First-principles data

Pt5Ni2 in I4/mmm, +1% uniaxial strain along [110] by PBEsol → calculated band gap 0.00 eV
ordered Ta0.75Nb0.25Ru in I4/mmm, uniaxial [110] strain of +1.6% by HSE06 → calculated band gap 0.00 eV
Nb5Ba2O9 in P4/mmm, under biaxial strain of +0.75% in the (100) plane by PBEsol → volume 13.3 Å³/atom; vs experimental value: unstrained Nb5Ba2O9 (P4/mmm): volume 13.29 Å³/atom (diffraction)
ZrFe2PbO6 in R32 by PBEsol → calculated band gap 0.00 eV
Y2AsBi in P4/mmm by PBEsol → density of states N(E) averaged over approximately EF ± 0.2 eV 0.119 states/eV per atom
C8H24N6NiO4 in P-1 by mBEEF (remark: doubtful: it includes the strain energy of another functional's geometry) → ΔHf -0.26 eV/atom
Co2HfP2 in I4/mmm by PBEsol (remark: without LO-TO splitting) → highest Γ-point phonon frequency 516 cm⁻¹
CF-type monocalcium aluminate, under biaxial strain of -3% in the (001) plane by r²SCAN (remark: doubtful) → strain energy 24.27 meV atom⁻¹
Pb5SrSe6 in C2/m by PET-OMat-S (machine-learned potential) → arithmetic mean of the Voigt and Reuss shear moduli 23.88 GPa, polycrystalline Young's modulus (Hill) 61.17 GPa, Poisson's ratio from the Hill-averaged bulk and shear moduli 0.281, speed of sound (longitudinal, polycrystalline) 3.276 km s⁻¹, transverse elastic wave velocity in the polycrystal 1.808 km s⁻¹, Debye characteristic temperature from elastic data 192.5 K
tungsten ditelluride (WTe2) in P6_3/mmc by r²SCAN+rVV10 → ΔHf 0.03 eV/atom; vs experimental value: WTe2 (Pmn21): formation enthalpy -38 kJ/mol (single crystal, 298.15 K, fluorine combustion calorimetry)
ordered H3In0.5Ga0.5NF3 in Cm, under biaxial strain of -1% in the (001) plane by r²SCAN → me* 0.55 m₀
barium stannate (BaSnO3) in R-3, at a pressure of 5 GPa by PET-OMat-S (machine-learned potential) → volume 16.0 Å³/atom; vs experimental value: BaSnO3 (Pm-3m) at ambient pressure: volume 13.87 Å³/atom (diffraction)